tetragonal CuAl4 (space group I4/mmm), (110) slab, slab thickness = 4.0 Å by EAM (force field) -> surface energy 1.15 J/m^2
triclinic VO2 (vanadium dioxide) (space group P-1) by PBEsol -> DOS near E_F (about ±0.4 eV) 0.450 states/eV per atom, spin polarization near E_F 79.62 %, largest local magnetic moment (spin contribution) 1.243 μ_B
orthorhombic MnFeNi2 (space group Pmmm), (110) slab, slab thickness = 4.0 Å by PBEsol (remark: not the ground state; doubtful: the cells may differ in a second way, such as a distortion that only some of them made, so their differences needn't come from the stated change) -> magnetization M 1.96 μ_B/atom
orthorhombic YB (space group Cmcm), (100) slab, slab thickness = 7.0 Å by PBEsol -> calculated electronic band gap 0.00 eV
Ti4AuInC2 (space group P-6m2), Pb substituting for In, 1 in 4 by PBEsol -> ΔE_sub 0.25 eV
tetragonal MnAgZn (space group P4/nmm), (100) slab, slab thickness = 4.2 Å by PBEsol (remark: doubtful: the cell's symmetry or starting geometry may have kept it from a lower structure) -> E_vac − E_F 3.95 eV
trirutile-type MgBi2O6, P_O center (site 2 of 2), 1/24 substitution by PBEsol (remark: doubtful) -> total magnetic moment per cell 0.165 μ_B, largest local magnetic moment (spin contribution) 0.027 μ_B
m-lanthanum vanadate, Ce_La center, 1/4 substitution by HSE06 (remark: doubtful) -> calculated largest energy gap near the Fermi level 2.693 eV; vs experimental value: undoped LaVO4 (monoclinic monazite, P21/c): band gap = 3.5 eV (powder)
B20 RuGe (space group P213), Cl_Ge center, 1/16 substitution by r²SCAN -> calculated energy separation between the highest filled and lowest empty states 0.000 eV
tetragonal Ca2AuCu3Ge4 (space group P-4m2), Au_Ge^0 center (site 1 of 3), 30-atom supercell, elemental reference states by PBEsol -> E_form 0.08 eV
orthorhombic Y3AsP2O12 (space group C222) by MACE-MPA-0 (machine-learned potential) -> highest Γ-point phonon frequency of the simulation cell 1066 cm⁻¹
tetragonal NbOBr3 (niobium oxytribromide) (space group P-421m), I_Br center (1-fold site), 1/24 substitution by M06-HF -> calculated largest energy gap near the Fermi level 8.369 eV, calculated energy separation between the highest filled and lowest empty states 8.369 eV
MnRhCoGa (space group F-43m), (110) surface, 4.1 Å film by r²SCAN -> magnetization M 1.58 μ_B/atom
wurtzite CdTe (space group P63mc), (10-10) surface, 15.8 Å film by PBE0@PBE -> calculated electronic band gap 2.46 eV; vs experimental value: CdTe (wurtzite, P63mc): band gap = 1.53 eV (nanostructure, micro-photoluminescence)
monoclinic Pd2Ag5 (space group C2/m), Cu_Ag center (site 1 of 3), 1/20 substitution by MS0 (remark: doubtful: it includes the strain energy of another functional's geometry) -> ΔE_sub 0.24 eV
Ta2N (space group P-31m), (10-11) surface, 13.4 Å film by mBEEF -> DOS near E_F (about ±0.2 eV) 0.510 states/eV per atom
rhombohedral ZnSnSbBi (space group R3m), (11-20) slab, slab thickness = 9.1 Å by r2SCAN+SOC -> DOS near E_F (about ±0.2 eV) 0.157 states/eV per atom
CoAu5In4 (space group Cm), (010) surface, 6.6 Å film by HSE06 -> DOS near E_F (about ±0.2 eV) 0.351 states/eV per atom, spin polarization near E_F 0.58 %, largest local magnetic moment (spin contribution) 1.999 μ_B
monoclinic Sn4HgSe5 (space group C2/m) by r²SCAN -> average distance from Sn to its 6 nearest neighbors 2.992 Å
rhombohedral La2PtAl6Si4 (space group R-3m) by PBEsol -> lowest zone-center optical phonon frequency (negative if imaginary) 53.53 cm⁻¹
D019 MoCo3, W_Mo center, 16.7% W doping by PBEsol -> length of lattice vector a 5.040 Å, lattice parameter c 4.033 Å, average bond length at the dopant site (12 nearest neighbors) 2.518 Å, relative change in volume per atom 0.115 %
tetragonal Sc5SnBi4 (space group I4/m), Pb_Bi center, 1/12 substitution by PET-OMAD-S (machine-learned potential) -> ΔE_sub 0.94 eV
monoclinic K2SrZn2S4 (space group C2/m) by PBEsol+D3(BJ) -> m_e* 0.28 m0
orthorhombic silver indium selenide by PET-OMat-S+D3(BJ) (machine-learned potential) -> formation enthalpy -0.36 eV/atom; vs experimental value: AgInSe2 (I-42d): formation enthalpy = -241.8 kJ/mol